According to vdW-DF-C09, Co7Al2 [P-3m1] (no spin) has a density of states within about 0.4 eV of the Fermi energy of 2.247 states/eV per atom. At the DFT (PBEsol) level, HfNbTaTiC4 [P-1, No. 2] shows a density of states within about 0.4 eV of the Fermi energy of 0.290 states/eV per atom. At the r²SCAN+D3(BJ) level, C12H8Br2AuN4 [P-1, No. 2] (10 GPa) (remark: doubtful: the average over energy may be far from the value at the Fermi level itself, and can even change the other way) shows a density of states within about 0.4 eV of the Fermi energy of 0.101 states/eV per atom. At the r²SCAN+D3(BJ) level, Ta2WVS8 [Imm2, No. 44] (0.5 GPa) shows a density of states within about 0.4 eV of the Fermi energy of 0.515 states/eV per atom. At the r2SCAN meta-GGA level, HfZrTi6N8 [Fmmm, No. 69] (applied [100]–[010] shear of +1.5%) shows a density of states within about 0.4 eV of the Fermi energy of 0.396 states/eV per atom, an elastic strain energy of 1.146 meV atom⁻¹ and a shear stress σs of 2.446 GPa. According to DFT (PBEsol), Co2B [Fddd] has a density of states within about 0.4 eV of the Fermi energy of 1.012 states/eV per atom, a spin polarisation of the electronic states near the Fermi level of -42.31 %, a max. atomic spin moment ms of 0.992 Bohr magnetons and an energy relative to the I4/mcm phase of 5.23 meV atom⁻¹. As measured, Co2B (I4/mcm) has an ordered moment of 0.81 μB (single crystal, for Co, magnetometry). According to rev-vdW-DF2, TaW3Se8 [Imm2, No. 44] (+1% uniaxial deformation along [100]) has a density of states within about 0.4 eV of the Fermi energy of 0.304 states/eV per atom, an elastic strain energy of 0.998 meV atom⁻¹ and an axial stress under uniaxial loading (tensile positive) of 1.643 GPa. At the r²SCAN+SOC level, Ti2ZrTaW4Si4 [Amm2, No. 38] (lattice fixed to that of Hf2ZrTaW4Si4) shows a density of states within about 0.4 eV of the Fermi energy of 0.664 states/eV per atom. At the DFT-LDA level, Zr3Te [I-4, No. 82] shows a density of states within about 0.4 eV of the Fermi energy of 0.846 states/eV per atom. According to r2SCAN meta-GGA, Sc5MnPd4 [P4/mmm] (spins alternating (100) planes) has a density of states within about 0.4 eV of the Fermi energy of 0.696 states/eV per atom. According to DFT (PBEsol), LaMn2Si2C [P4/mmm] (spins alternating (100) planes) has a density of states within about 0.4 eV of the Fermi energy of 0.727 states/eV per atom, a max. atomic spin moment ms of 0.000 Bohr magnetons and an E − EFM (FM-initialized reference) of 3.11 meV per Mn atom. According to r2SCAN meta-GGA, Ti8Mn3Ag [P4/mmm, No. 123] has a density of states within about 0.4 eV of the Fermi energy of 1.068 states/eV per atom. According to r2SCAN meta-GGA, Ga3B3As4Bi2 [P3m1, No. 156] (lattice fixed to that of Ga3B3As4Sb2) has a density of states within about 0.4 eV of the Fermi energy of 0.136 states/eV per atom. At the r2SCAN meta-GGA level, tetragonal pentamolybdenum trisilicide [I4/mcm, No. 140] (2 GPa) shows a density of states within about 0.4 eV of the Fermi energy of 0.603 states/eV per atom. At the HSE06 hybrid DFT level, Hf6PdSn [P3, No. 143] (lattice fixed to that of Ti6PdSn) shows a density of states within about 0.4 eV of the Fermi energy of 0.556 states/eV per atom. At the r2SCAN meta-GGA level, NbMoSiC3 [P3m1, No. 156] (ordering with P3m1 symmetry, 36% of pairs unlike) (remark: doubtful: a label or description may not fit the structure that was computed) shows a density of states within about 0.4 eV of the Fermi energy of 0.460 states/eV per atom and a total energy with respect to the P3m1 configuration with 14% unlike-atom pairs of 5.839 meV atom⁻¹.